First-principles data

* orthorhombic Cs2HgCl4 (cesium tetrachloromercurate) (Pnma, no. 62): RPBE enthalpy of formation -1.4 eV atom⁻¹
* orthorhombic HgBaSe2 (Pmc2_1, no. 26): r2SCAN+rVV10 enthalpy of formation -1.4 eV atom⁻¹
* tetragonal TiCu2Rb2S4 (P4_2/mcm, no. 132), at the r²SCAN equilibrium geometry: DFT-HSE06 computed VBM–CBM gap 2.6 eV; vs experimental value: optical gap = 2.19 eV (at an unstated temperature, from optical measurements)
* Heusler AlHfPd2 (Fm-3m, no. 225): DFT (LDA) compressional wave velocity v_p 4.32 km s⁻¹, transverse acoustic velocity 1.28 km s⁻¹, θ_Debye 173 K; vs experimental value: Debye temperature = 177 K (cubic Heusler, calorimetric, heat capacity)